Calculated properties

GeO2 [I41/amd] was studied in revTPSS, where its cell volume per atom equals 10.8 A^3/atom. When GeO2 (P42/mnm) is measured, the volume is 9.21 Å³/atom (diffraction).
Be2LaScO5 [Cc] was studied in DFT (PBEsol), where its cell volume per atom equals 10.9 A^3/atom.
Within DFT (PBEsol), Li2ZnCl4 [Fd-3m] is found to have a cell volume per atom of 19.2 A^3/atom. Experimentally, it has a volume of 19.77 Å³/atom (diffraction).
Y4As2Se3 [P-6m2] was studied in r2SCAN meta-GGA, where its cell volume per atom equals 27.8 A^3/atom.
Within PET-OMAD-S (machine-learned potential), Se [Pm-3m] is found to have a cell volume per atom of 21.6 A^3/atom. In experiments on Se (P21/c), the volume is 29.25 Å³/atom (150 K, diffraction).
Within DFT (PBEsol), ZrSi2N4 [Imma] is found to have a cell volume per atom of 10.1 A^3/atom.
Within PET-OMat-S (machine-learned potential), CuPt-ordered In2PAs [R3m] is found to have a cell volume per atom of 28.0 A^3/atom.
TiSiGe [P2/c] was studied in r2SCAN meta-GGA, where its cell volume per atom equals 14.9 A^3/atom.
Within DFT (PBE), VB [Fm-3m] is found to have a cell volume per atom of 9.8 A^3/atom. In experiments on VB (Cmcm), the volume is 9.43 Å³/atom (diffraction).
Cs4Hg2Te3S [Pm] was studied in PET-MAD-S 1.6 (machine-learned potential), where its cell volume per atom equals 46.0 A^3/atom.
Within DFT (PBE), WC-type NbN [P-6m2] is found to have a cell volume per atom of 11.1 A^3/atom. In experiments on NbN (P-6m2), the volume is 10.44 Å³/atom (diffraction).
Within DFT (PBE), AgFeAs [P4/nmm] is found to have a cell volume per atom of 15.6 A^3/atom.
Sb2STe2 [R3m] was studied in PET-OMAD-S+D3(BJ) (machine-learned potential), where its cell volume per atom equals 27.0 A^3/atom.
Fe2Ni3 [C2/m] was studied in EAM (force field), where its cell volume per atom equals 10.6 A^3/atom.
Co3NiSi8 [Pm-3m] was studied in GFN1-xTB (tight binding), where its cell volume per atom equals 13.9 A^3/atom.
Within PET-MAD-S 1.6+D3(BJ) (machine-learned potential), BiSbSeSTe [P2/m] is found to have a cell volume per atom of 28.9 A^3/atom.